First-principles data

According to PBEsol, rhombohedral AlBNAs (R3m, no. 160) (under biaxial strain of -2% in the (0001) plane) has an a-axis lattice constant of 3.186 Å, a c lattice constant of 16.36 Å, a mass per unit volume of 4.389 g/cm3, a ⟨dNN⟩ of 1.775 Å, a minimum first-shell coordination distance d_min of N of 1.577 Å and a longest N bond length in the first coordination shell of 1.577 Å. According to PBEsol, hexagonal MoP (P-6m2, no. 187) has a resistivity–mean free path product in the basal plane of 12.48 10⁻¹⁶ Ω m² and a ρλ along the c-axis of 8.977 10⁻¹⁶ Ω m². According to PBEsol, L12 LaSn3 (Pm-3m) has a bulk modulus B0 of 64 GPa. In experiments on LaSn3 (Pm-3m), the bulk modulus is 51.5 GPa (295 K, from elastic constants of the neutron phonon dispersion). According to PBEsol, cubic ReO3 ([110] axis strained by -2.25%, remaining dimensions unchanged) has a ⟨dNN⟩ of 1.858 Å, a minimum first-shell coordination distance d_min of O of 1.853 Å and a longest O bond length in the first coordination shell of 1.874 Å. At the PBEsol level, trigonal Ta2Nb (P-3m1, no. 164) (at the lattice parameters of NbMo2) (remark: without LO-TO splitting) shows an ω_max(Γ) of 209 cm-1. According to PBE0, trigonal CdPb2S2Se (P-3m1, no. 164) has a calculated minimum direct band gap of 1.899 eV. At the PBE0@PBE level, zinc-blende GaP (F-43m, no. 216) (under biaxial strain of -1.5% in the (001) plane) shows a calculated bandgap of 2.73 eV. Experiment gives unstrained GaP (F-43m) a band gap of 2.27 eV. According to LDA, orthorhombic Sr2Si (Pnma, no. 62) has a volume of 30.8 Å³/atom. In the lab, it shows a volume of 33.35 Å³/atom (diffraction). At the PBEsol level, chalcopyrite SnZnAs2 shows a Hill shear modulus of 31.97 GPa, a modulus of elasticity (Hill average) of 81.66 GPa, an elastic stiffness coefficient c11 of 88.60 GPa, an elastic stiffness coefficient c12 of 47.44 GPa, an elastic stiffness coefficient c13 of 46.77 GPa and an elastic stiffness coefficient c33 of 90.79 GPa. When it is measured, the Young's modulus is 97.7 GPa. At the HSE06 level, rock-salt NaCl (Fm-3m, no. 225) (under biaxial strain of +0.75% in the (001) plane) shows a calculated minimum direct band gap of 6.555 eV. When unstrained NaCl (Fm-3m) is measured, the band gap is 8.97 eV. At the rev-vdW-DF2 level, orthorhombic BN (Fmm2, no. 42) (at p = 1 GPa) shows a conduction-band effective mass of 0.47 m_e. At the GLLB-SC level, Ruddlesden-Popper Ba2SnO4 (I4/mmm) (-0.8% uniaxial strain along [001]) shows a conduction-band effective mass of 0.45 m_e.